First-principles data

compound; symmetry; experiment; method; result
orthorhombic Cs3Rb3Zn2HgTe3; No. 44; -; DFT-r2SCAN; "density ρ 4.426 g/cm³; mean nearest-neighbor separation 3.813 Å; unit-cell edge length a 6.233 Å; b 18.70 Å; lattice parameter c 8.817 Å; average distance from Hg to its 8 nearest neighbors 3.819 Å"
trigonal LaZrCo2Sn2; No. 164; -; DFT-r2SCAN; "density ρ 7.675 g/cm³; mean nearest-neighbor separation 2.719 Å; unit-cell edge length a 4.360 Å; lattice parameter c 7.694 Å; average distance from the Sn site to its 4 nearest neighbors 2.663 Å"
orthorhombic Ga5P3Sb2; No. 44; -; DFT-r2SCAN; "density ρ 4.869 g/cm³; mean nearest-neighbor separation 2.410 Å; unit-cell edge length a 4.045 Å; b 20.30 Å; lattice parameter c 5.689 Å; average distance from the Ga site to its 4 nearest neighbors 2.481 Å"
rhombohedral CuGePTe; No. 160; -; DFT-r2SCAN; "density ρ 5.295 g/cm³; mean nearest-neighbor separation 2.345 Å; unit-cell edge length a 4.014 Å; lattice parameter c 19.88 Å; average distance from the P site to its 4 nearest neighbors 2.408 Å"
Cs3ZnF6; P-1; -; DFT-PBEsol; "density ρ 4.758 g/cm³; mean nearest-neighbor separation 2.254 Å; unit-cell edge length a 6.477 Å; b 6.485 Å; lattice parameter c 6.618 Å; average distance from the Cs site to its 6 nearest neighbors 2.994 Å"
Pb2HgS2Se; P-3m1; -; DFT-HSE06; "density ρ 8.272 g/cm³; mean nearest-neighbor separation 2.903 Å; unit-cell edge length a 4.175 Å; lattice parameter c 10.08 Å; average distance from the Hg site to its 6 nearest neighbors 2.815 Å"
cubic HfCu3Se4; No. 215; -; DFT-r2SCAN; "density ρ 6.166 g/cm³; mean nearest-neighbor separation 2.487 Å; unit-cell edge length a 5.693 Å; average distance from Se to its 4 nearest neighbors 2.491 Å"
cotunnite-type SrH2; Pnma; density 3.27 g/cm³ (distorted PbCl2 type), a = 6.382, b = 3.874, c = 7.322 Å (powder X-ray diffraction, on the paper's own axes); DFT-r2SCAN; "density ρ 3.340 g/cm³; mean nearest-neighbor separation 2.474 Å; unit-cell edge length a 6.349 Å; b 3.844 Å; lattice parameter c 7.304 Å; average distance from the Sr site to its 9 nearest neighbors 2.589 Å"
hexagonal CaRhAl; No. 189; -; DFT-r2SCAN; "density ρ 4.963 g/cm³; mean nearest-neighbor separation 2.700 Å; unit-cell edge length a 6.719 Å; lattice parameter c 4.363 Å; average distance from the Rh site to its 9 nearest neighbors 2.816 Å"
SnPt3O8; C2/m; -; DFT-r2SCAN; "density ρ 10.31 g/cm³; mean nearest-neighbor separation 2.012 Å; unit-cell edge length a 9.145 Å; b 6.371 Å; lattice parameter c 6.476 Å; angle β between the conventional lattice vectors a and c 134.8 deg"
V2Pd; Fmmm; -; DFT-r2SCAN; "density ρ 8.389 g/cm³; mean nearest-neighbor separation 2.570 Å; unit-cell edge length a 3.284 Å; b 4.122 Å; lattice parameter c 12.18 Å; closest interatomic contact involving palladium 2.635 Å"
tetragonal CsHg4P2As; No. 123; -; DFT-r2SCAN; "density ρ 8.104 g/cm³; mean nearest-neighbor separation 2.832 Å; unit-cell edge length a 4.641 Å; lattice parameter c 10.20 Å; average distance from the Hg site to its 4 nearest neighbors 2.771 Å"